Simulation summary

Q: What does DD-RSH-CAM give for Cd on the Ta site (CdTa) in fergusonite yttrium tantalate in C2/c, no. 15 (1 in every 4 substituted)?
A: The computed maximum bandgap in the neighbourhood of the Fermi energy is 2.422 eV, the computed ε(lowest unoccupied) − ε(highest occupied) is 1.148 eV, the total magnetization of the cell is 3 μB and the largest on-site spin moment is 0.768 μB.
Experiment gives undoped YTaO4 (C2/c) a band gap of 5.0 eV (transmittance).

Task: estimate the HSE06 hybrid DFT result for I substituting for At in GeBrAt in P3m1 (1 in 9).
Answer: computed maximum bandgap in the neighbourhood of the Fermi energy 2.427 eV and computed ε(lowest unoccupied) − ε(highest occupied) 2.427 eV

Task: estimate the DSH result for Ga substituting for B in Al6BAs7 in R3m (1 in 4).
Answer: computed maximum bandgap in the neighbourhood of the Fermi energy 1.305 eV and computed ε(lowest unoccupied) − ε(highest occupied) 1.305 eV

Task: estimate the DSH result for Cl on the F site (ClF) (site 4 of 6) in Bi₂BaF₁₂ in P-1, no. 2 (1 in every 24 substituted) (remark: doubtful).
Answer: computed maximum bandgap in the neighbourhood of the Fermi energy 5.790 eV

Q: What does r2SCAN meta-GGA give for a neutral O vacancy (site 5 of 10) in MgZrTiO5 in Cm (48-atom cell)?
A: The computed maximum bandgap in the neighbourhood of the Fermi energy is 2.800 eV and the computed ε(lowest unoccupied) − ε(highest occupied) is 0.648 eV.

Task: estimate the DFT (PBEsol) result for Ga on the Tl site (GaTl) in pyrochlore Pt₂Tl₂O₇ (1 in every 8 substituted).
Answer: computed maximum bandgap in the neighbourhood of the Fermi energy 0.851 eV and computed ε(lowest unoccupied) − ε(highest occupied) 0.851 eV

Task: estimate the HSEsol result for ordered WS₀.₂₅Te₁.₇₅ in P3m1, no. 156.
Answer: computed maximum bandgap in the neighbourhood of the Fermi energy 0.458 eV and computed ε(lowest unoccupied) − ε(highest occupied) 0.458 eV

Q: What does HSE06 hybrid DFT give for Cu on the Ga site (CuGa) (4-fold site) in beta-gallium oxide (1 in every 12 substituted)?
A: The computed maximum bandgap in the neighbourhood of the Fermi energy is 1.779 eV, the computed ε(lowest unoccupied) − ε(highest occupied) is 1.779 eV, the total magnetization of the cell is 2 μB and the largest on-site spin moment is 1.050 μB.
Experimentally, undoped Ga2O3 (β, C2/m) has a band gap of 4.6 eV.

Q: What does CAM-B3LYP give for a neutral Sc-site vacancy (VSc) (site 3 of 3) in InSc₆YN₈ in P4/mmm, no. 123 (32-site supercell) (remark: doubtful: the moment doesn't fit the electron count, so bands are partly filled on this k-mesh)?
A: The computed maximum bandgap in the neighbourhood of the Fermi energy is 1.554 eV, the computed ε(lowest unoccupied) − ε(highest occupied) is 0.000 eV, the total magnetization of the cell is 1.25 μB and the largest on-site spin moment is 0.190 μB.

Q: What does DFT (PBEsol) give for In on the Tl site (InTl) in CrVO4-type thallium(III) phosphate (1 in every 6 substituted)?
A: The computed maximum bandgap in the neighbourhood of the Fermi energy is 1.067 eV and the computed ε(lowest unoccupied) − ε(highest occupied) is 1.067 eV.

Task: estimate the r2SCANh result for GaIn₂Sb₃ in P2₁, no. 4.
Answer: computed maximum bandgap in the neighbourhood of the Fermi energy 0.478 eV and computed ε(lowest unoccupied) − ε(highest occupied) 0.478 eV

Q: What does HSE06 hybrid DFT give for Zn₅MgS₅Te in P3m1, no. 156?
A: The computed maximum bandgap in the neighbourhood of the Fermi energy is 1.227 eV and the computed ε(lowest unoccupied) − ε(highest occupied) is 1.227 eV.

Q: What does HSE12+SOC give for Cs on the K site (CsK) in ordered K₀.₅Na₀.₅TaO₃ in Fm-3m, no. 225 (1 in every 4 substituted)?
A: The computed maximum bandgap in the neighbourhood of the Fermi energy is 3.932 eV and the computed ε(lowest unoccupied) − ε(highest occupied) is 3.932 eV.

Q: What does optB88-vdW give for a neutral Cd-site vacancy (VCd) (site 2 of 2) in HgCd₂Mg₃S₆ in Cm, no. 8 (36-site supercell) (remark: doubtful: the moment doesn't fit the electron count, so bands are partly filled on this k-mesh)?
A: The computed maximum bandgap in the neighbourhood of the Fermi energy is 1.714 eV and the computed ε(lowest unoccupied) − ε(highest occupied) is 0.000 eV.

Q: What does DD-r2SCANH give for a neutral Mg-on-Zn antisite (MgZn) in ordered Mg₀.₂₅Cd₀.₂₅Zn₀.₅O in Cmmm, no. 65 (32-site supercell)?
A: The computed maximum bandgap in the neighbourhood of the Fermi energy is 3.756 eV and the computed ε(lowest unoccupied) − ε(highest occupied) is 3.756 eV.

Task: estimate the HISS result for Pt on the Cd site (PtCd) in cadmium germanium phosphide chalcopyrite (1 in every 10 substituted).
Answer: computed maximum bandgap in the neighbourhood of the Fermi energy 1.254 eV and computed ε(lowest unoccupied) − ε(highest occupied) 1.254 eV
When undoped CdGeP2 (I-42d) is measured, the band gap is 1.72 eV.

Task: estimate the HSE06 hybrid DFT result for an atomically thin sheet of ReMoTaS₆.
Answer: computed maximum bandgap in the neighbourhood of the Fermi energy 1.692 eV and computed ε(lowest unoccupied) − ε(highest occupied) 1.692 eV

Task: estimate the HSE06 hybrid DFT result for Cd on the Al site (CdAl) in lithium aluminum telluride in I-42d, no. 122 (1 in every 16 substituted).
Answer: computed maximum bandgap in the neighbourhood of the Fermi energy 2.974 eV and computed ε(lowest unoccupied) − ε(highest occupied) 0.000 eV

Task: estimate the HSE06 hybrid DFT result for In on the Cd site (InCd) (site 1 of 2) in ordered Cd₀.₇₅Hg₀.₂₅S₀.₅Te₀.₅ in Amm2, no. 38 (1 in every 12 substituted) (remark: doubtful: the k-mesh, or the interpolation on it, may be too coarse).
Answer: computed maximum bandgap in the neighbourhood of the Fermi energy 0.639 eV

Task: estimate the GAM result for Nb on the Al site (NbAl) (6-fold site) in theta-alumina (1 in every 12 substituted).
Answer: computed maximum bandgap in the neighbourhood of the Fermi energy 3.156 eV and computed ε(lowest unoccupied) − ε(highest occupied) 0.407 eV
Experimentally, undoped Al2O3 (θ, C2/m) has a band gap of 7.4 eV.

Q: What does DFT (PBEsol) give for AuK₄Cl₃ in Pm-3m, no. 221?
A: The computed maximum bandgap in the neighbourhood of the Fermi energy is 3.777 eV and the computed ε(lowest unoccupied) − ε(highest occupied) is 3.777 eV.

Q: What does HISS give for ordered Mg₀.₅Cd₀.₅Se₀.₇₅Te₀.₂₅ in C2, no. 5?
A: The computed maximum bandgap in the neighbourhood of the Fermi energy is 2.764 eV and the computed ε(lowest unoccupied) − ε(highest occupied) is 2.764 eV.

Q: What does HSE06 hybrid DFT give for Mg2HgZn2Te5 in Imm2?
A: The computed maximum bandgap in the neighbourhood of the Fermi energy is 1.760 eV and the computed ε(lowest unoccupied) − ε(highest occupied) is 1.760 eV.

Task: estimate the evGW0@r2SCAN result for SnZrS₄ in P2₁, no. 4.
Answer: computed maximum bandgap in the neighbourhood of the Fermi energy 1.620 eV and computed ε(lowest unoccupied) − ε(highest occupied) 1.620 eV